## AuCu2VSe4 (P-42m, tetragonal)
BLYP results
heat of formation: -0.40 eV/atom

## rhombohedral LaFeO3 (R-3c), -3% uniaxial strain along [0001]
DFT-PBEsol results
remark: doubtful
cell volume per atom: 11.0 Å3/atom
experimental value: unstrained LaFeO3 (Pnma): volume 12.10 Å³/atom (50 K, diffraction)

## ordered Hg0.75Zn0.25Te (Pm, monoclinic)
DFT (LDA) results
cell volume per atom: 32.3 Å3/atom

## Hf2MoPt (Fm-3m, cubic)
HSEsol results
density of states within about 0.2 eV of the Fermi energy: 0.264 states/eV per atom
average Fermi velocity: 4.190 10⁵ m/s

## GaNbO4 (Pnc2, orthorhombic)
HSE06+BSE results
binding energy E_b of the lowest-energy direct exciton: 0.598 eV
lowest bright exciton energy: 4.184 eV
589 nm refractive index with excitonic contributions included: 2.383

## LaScP2 (R-3m)
DFT-r2SCAN results
cell volume per atom: 23.1 Å3/atom

## IrRh2Al3 (P4/mmm, tetragonal)
DFT-HSE06 results
cell volume per atom: 13.1 Å3/atom

## Y2Sc2AlN5 (R3m), +1% uniaxial strain along [1-100]
DFT-PBEsol results
remark: doubtful: the gap is so narrow that the bands may be crossed or inverted
calculated lowest direct bandgap: 0.896 eV

## SrCaMgS3 (C2/c, monoclinic), in the SrCaMgSe3 lattice
PET-OMat-S (machine-learned potential) results
lowest zone-centre optic mode frequency (negative when imaginary): -143.8 cm-1

## Zr3GeO8 (I-42m)
DFT-r2SCAN results
lattice constant a: 5.015 Å
c-axis length: 10.49 Å
mass density: 5.968 g/cm³
mean NN distance: 1.944 Å
minimum distance from Ge to its nearest neighbors: 1.776 Å
longest center-to-vertex distance in the Ge coordination polyhedron: 1.776 Å
experimental value: a = 5.005, c = 10.452 Å (diffraction)

## CuAu-type CuGaS2
DFT-r2SCAN results
remark: without LO-TO splitting
maximum zone-center phonon frequency (no LO-TO splitting): 340 cm-1
experimental value: CuGaS2 (chalcopyrite, I-42d): highest zone-centre phonon 372 cm⁻¹ (Raman spectroscopy)

## ScTi2N2 (Immm)
DFT-HSE06 results
calculated energy gap: 0.00 eV

## Fe3Si (Fm-3m), -3.6% uniaxial strain along [110]
DFT-r2SCAN results
cell volume per atom: 11.2 Å3/atom
experimental value: unstrained Fe3Si (Fm-3m): volume 11.34 Å³/atom (diffraction)

## LiBrF6 (R-3m)
DFT-r2SCAN results
remark: doubtful: two programs disagree under PBEsol
cell volume per atom: 16.0 Å3/atom

## ordered Hf0.5Ti0.5Al3 (P4/mmm, tetragonal)
DFT-PBEsol results
heat of formation: -0.38 eV/atom

## Zr2RuHg (P4/mmm, tetragonal)
optB86b-vdW results
lowest zone-centre optic mode frequency (negative when imaginary): 78.95 cm-1

## Sr2HfZrO6 (I4/m, tetragonal)
r2SCAN+D3(BJ)-ATM results
max. Γ phonon freq. (computed cell): 824.7 cm-1

## rutile-type OsO2, sheared by +3.6% between the [110] and [001] axes
DFT-HSE06 results
density of states within about 0.2 eV of the Fermi energy: 0.183 states/eV per atom

## MgCd2Se3 (Cmc21, orthorhombic), (001) in-plane biaxial strain of +1%
DFT-HSE06 results
calculated lowest direct bandgap: 2.169 eV
E_strained − E_unstrained: 1.449 meV atom⁻¹
mean in-plane stress σ_∥ (positive = tensile): 0.821 GPa

## Nb6IrAl (Pm-3, cubic)
DFT-PBEsol results
lowest zone-centre optic mode frequency (negative when imaginary): 123.8 cm-1
λ_ep: 0.677
electron mean free path at 300 K: 2.482 nm

## Zr3Si3N8 (R-3m, rhombohedral)
DFT-r2SCAN results
hole effective mass (harmonic mean over directions): 0.618 m0
max. Γ phonon freq. (computed cell): 895.9 cm-1
mixing energy relative to Si3N4 and Zr3N4 in the Fd-3m structure: 314.1 meV atom⁻¹

## BaSe2Te (Cc, monoclinic)
PET-MAD-S 1.6+D3(BJ) (machine-learned potential) results
remark: doubtful: it relaxed to a cell whose proportions differ from the given one's by over 8%
heat of formation: -1.13 eV/atom

## Sr4Zn (I4/m, tetragonal)
vdW-DF3-opt1 results
cell volume per atom: 40.9 Å3/atom

## HgMgSe2 (Pmc21), +2.4% biaxial strain in the (001) plane
DFT-r2SCAN results
E_strained − E_unstrained: 7.993 meV atom⁻¹
mean in-plane stress σ_∥ (positive = tensile): 1.877 GPa

## PdSnBi2 (Cmmm, orthorhombic), in the PdSnSb2 lattice
DFT (LDA) results
calculated energy gap: 0.00 eV

## KLiGeCl6 (F-43m, cubic)
DFT-HSE06 results
lowest zone-centre optic mode frequency (negative when imaginary): -181.1 cm-1

## Li2BaSbP (I4mm, tetragonal)
DFT-PBEsol results
cell volume per atom: 22.7 Å3/atom

## Ba2CuN2 (I4/mmm, tetragonal), in the Ca2CuN2 lattice
PBEsol+SOC results
density of states within about 0.2 eV of the Fermi energy: 0.331 states/eV per atom

## BaAuIn3 (I4mm, tetragonal)
AM05 results
lowest zone-centre optic mode frequency (negative when imaginary): 44.82 cm-1

## TaAu4 (I4/m, tetragonal)
DFT-HSE06 results
lowest zone-centre optic mode frequency (negative when imaginary): 79.92 cm-1

## HfTa3CN3 (Amm2, orthorhombic)
DFT-r2SCAN results
heat of formation: -1.18 eV/atom

## ScGaAl2N4 (P3m1, trigonal)
DFT-PBEsol results
lowest zone-centre optic mode frequency (negative when imaginary): 112.3 cm-1
relative permittivity ε_r (electronic contribution, averaged over directions): 5.585
directionally averaged long-wavelength refractive index: 2.363
optical anisotropy Δn (n_e − n_o): -0.014